Computed values

orthorhombic osmium diboride in #59 by revPBE → cell volume per atom 9 Å3/atom; vs measured: volume = 9.18 Å³/atom (diffraction)
LuNiSi₃ in #65 by vdW-DF-cx → vL 6.06 km s⁻¹, transverse acoustic velocity 3.60 km s⁻¹, Debye temperature (ΘD) 474 K
TiFe in #221 by B3LYP → magnetization M 0.0 μB per atom
cementite (iron carbide) by r2SCAN+D4 → formation energy from the elements 0.1 eV atom⁻¹; vs measured: formation enthalpy = 5.8 kcal/mol (α, 298 K)
Ba₄B₁₁O₂₀F in #36, on the r2SCAN structure by G0W0 from r2SCAN, plus r2SCAN's shift by spin-orbit coupling → calculated bandgap energy 8.0 eV
half-Heusler DyNiSb by PBE+D3 → lattice parameter a 6.270 Å; vs measured: a = 6.308 Å (diffraction)
Ba₃Dy₂P₄S₁₆ in #60, on the r2SCAN structure by HLE17 (remark: 4f levels left out) → calculated bandgap energy 2.7 eV
hcp zirconium by revTPSS → isotropic shear modulus 35.9 GPa, effective isotropic Young modulus Y 96.1 GPa, Poisson coefficient ν in the isotropic approximation 0.339, elastic stiffness constant C11 151 GPa, elastic stiffness constant C12 69.4 GPa, elastic stiffness constant C13 69.2 GPa; vs measured: shear modulus = 36 GPa (hcp, polycrystal, commercially pure grade 702, may contain Hf), Young's modulus = 96 GPa (hcp), Poisson's ratio = 0.347 (polycrystal), C11 = 143.68 GPa (α (hcp), single crystal, 298 K, adiabatic), C12 = 73 GPa (hexagonal, single crystal, 298 K), C13 = 65.3 GPa (single crystal, 298 K)
iseite (Mn₂Mo₃O₈) by revPBE → formation energy from the elements -1.7 eV atom⁻¹
orthoferrite TbFeO₃ by r2SCAN+rVV10 (remark: 4f moments left out) → spin magnetic moment μS on the iron atom 3.79 Bohr magnetons; vs measured: ordered moment = 4.8 μB (for Fe, 97 K)
mullite-type Bi₂Fe₄O₉ by RPBE → lattice parameter a 8.198 Å, unit-cell edge length b 8.703 Å, c-axis length 6.136 Å; vs measured: a = 7.905, b = 8.428, c = 6.005 Å (diffraction, on the paper's own axes)
olivine-type lithium magnesium phosphate by PBE+D3 → static relative permittivity 7; vs measured: static permittivity = 6.4 (ceramic, sintered at 950 C for 2 h)
cesium arsenide in #185 by HSE06+D3 → cell volume per atom 43 Å3/atom; vs measured: volume = 46.77 Å³/atom (293 K, diffraction)
NbPt3 in P21/m by r2SCAN0 → lattice parameter a 4.864 Å, unit-cell edge length b 5.529 Å, c-axis length 9.284 Å, unit cell parameter beta 100.75 deg; vs measured: b = 5.537 Å (on the paper's own axes)
cubic aluminum phosphide by r2SCANh → Γ-point TO mode frequency 443 1/cm; vs measured: zone-centre TO phonon = 54.5 meV (zincblende)
KInSe₂ in #15 by r²SCAN → calculated bandgap energy 2.1 eV; vs measured: KInSe2 (C2/c): optical gap = 2.71 eV (at an unstated temperature, from a Tauc plot of absorption, on a film)
Tl₄Ta₂S₁₁ in #2 by r2SCAN+D4 → cell volume per atom 26 Å3/atom; vs measured: volume = 25.74 Å³/atom (diffraction)
alpha-niobium dioxide in #88 by r2SCAN+D3 → bulk modulus 242 GPa; vs measured: bulk modulus = 235 GPa
perovskite potassium copper fluoride in #140 by HSE06+D3 → lattice parameter a 5.835 Å, c-axis length 7.798 Å; vs measured: a = 5.855, c = 7.85 Å (tetragonal distorted perovskite, 298 K, larger tetragonal cell, X-ray powder diffraction)
manganese bismuth telluride in #166 by vdW-DF-cx (remark: in its own antiferromagnetic order) → magnetization M 0.0 μB per atom
orthorhombic SiP in Cmc21 by PBE0 → calculated bandgap energy 3.1 eV; vs measured: band gap = 1.71 eV
Pd2In3 in P-3m1 by BEEF-vdW, with its ensemble's spread → formation energy from the elements -0.4 eV atom⁻¹; vs measured: formation enthalpy = -276.1 kJ/mol (powder, 320 K, tin solution calorimetry)
NaCeP₂Se₆ in #14 by r²SCAN → lattice parameter a 12.266 Å, unit-cell edge length b 7.757 Å, c-axis length 11.759 Å, unit cell parameter beta 111.67 deg
cubic silver molybdate by r²SCAN (remark: the highest of several) → ωLO(Γ) 861 1/cm
fluorite-type strontium chloride by HSE (remark: of the electrons alone, at long wavelengths) → optical refractive index 1.65, Δn 0.000; vs measured: refractive index = 1.65 (at 589 nm)
perovskite terbium manganite, on the r2SCAN+U structure by r2SCAN+U with independent particles and r2SCAN+U's gap → high-frequency dielectric constant 6.08; vs measured: electronic permittivity = 5.73 (orthorhombic distorted perovskite, single crystal, along c, infrared reflectivity)
ferric selenite in #176 by AM05 → spin magnetic moment μS on the iron atom 3.60 Bohr magnetons
hcp erbium by HSEsol (remark: 4f moments left out) → magnetization M 0.6 μB per atom; vs measured: saturation moment per atom = 9.1 μB
Cu2ZnSnSe4 in I-42m by vdW-DF-cx → lattice parameter a 5.687 Å, c-axis length 11.384 Å; vs measured: a = 5.696, c = 11.385 Å
ε-Cu3Sn in Cmcm by optB88-vdW → lattice parameter a 5.581 Å, unit-cell edge length b 49.043 Å, c-axis length 4.293 Å; vs measured: a = 5.521, b = 47.781, c = 4.334 Å (293 K, diffraction, on the paper's own axes)
6H-perovskite Ba₃MgSb₂O₉ by r²SCAN → cohesion energy 5.10 eV atom⁻¹
Heusler Mn₂VAl by HSE → lattice parameter a 6.236 Å; vs measured: a = 5.897 Å (L2_1 Heusler, polycrystal, 298 K, annealed, X-ray diffraction)